Simulation summary

We ran r2SCAN+rVV10 on Ag2GeTe3 (Cmc21) and found that its volume is 30.8 Å³ per atom.
When the Y-Cu-Al compound Y2Cu3Al5 (#99) is calculated with DFT (r2SCAN), the volume is 17.6 Å³ per atom.
We ran DFT (r2SCAN) on AlBeAsTe (#160) and found that its volume is 22.8 Å³ per atom.
When lanthanum aluminum iodide (La2AlI3) (#14) is calculated with DFT (r2SCAN), the volume is 37.2 Å³ per atom.
We ran r2SCAN+U on manganese platinum oxide (MnPtO4) (#18) and found that its volume is 9.9 Å³ per atom.
When L12 Pd3Fe (#221) is calculated with DFT (r2SCAN), the volume is 14.4 Å³ per atom.
We ran DFT (r2SCAN) on Cd3YBaLiSb4 (#11) and found that its volume is 29.8 Å³ per atom.
When silver copper tantalum telluride (AgCu2TaTe4) (#111) is calculated with r2SCAN+rVV10, the volume is 27.6 Å³ per atom.
We ran DFT (r2SCAN) on MgZrH4 (P4/mmm) and found that its volume is 8.8 Å³ per atom.
When LaSbSiO6 (#149) is calculated with hybrid DFT (HSE06), the volume is 12.6 Å³ per atom.
When CuCOBF4 (#160) is calculated with DFT (r2SCAN), the volume is 17.0 Å³ per atom.
When copper gold silicide (CuAuSi3) (#51) (non-spin-polarized) is calculated with DFT (r2SCAN), the volume is 18.1 Å³ per atom.
We ran r2SCAN+rVV10 on the Cu-Ag-Sn compound Cu2Ag2Sn (#83) and found that its volume is 15.8 Å³ per atom.
When magnesium niobium cobalt boride (MgNbCoB6) (#51) is calculated with DFT (PBEsol), the volume is 8.7 Å³ per atom.
When Na4In3AlTe8 (P-42m) is calculated with r2SCAN+rVV10, the volume is 30.3 Å³ per atom.
We ran DFT (r2SCAN) on CuAlS2 (P-4m2) and found that its volume is 18.3 Å³ per atom. Experiment gives CuAlS2 (I-42d) a volume of 18.57 Å³/atom (diffraction).
When PaRuGe (Cmcm) is calculated with DFT (r2SCAN), the volume is 18.8 Å³ per atom.
When LiPdSn (P63/mmc) is calculated with DFT (r2SCAN), the volume is 17.3 Å³ per atom.
When In3GeO6 (#148) is calculated with DFT (r2SCAN), the volume is 12.6 Å³ per atom.
When VCrPb2O7F (#4) is calculated with r2SCAN+U, the volume is 15.2 Å³ per atom.
When AcCdGa3 (I-4m2) is calculated with DFT (r2SCAN), the volume is 22.6 Å³ per atom.
When CdIr2Se4 (Fd-3m) is calculated with DFT (r2SCAN), the volume is 22.0 Å³ per atom.
We ran DFT (PBEsol) on cesium rubidium oxide (Cs2Rb4O) (#142) and found that its volume is 63.8 Å³ per atom.
When mercury zinc sulfide (Hg2ZnS3) (#44) is calculated with r2SCAN+rVV10, the volume is 23.3 Å³ per atom.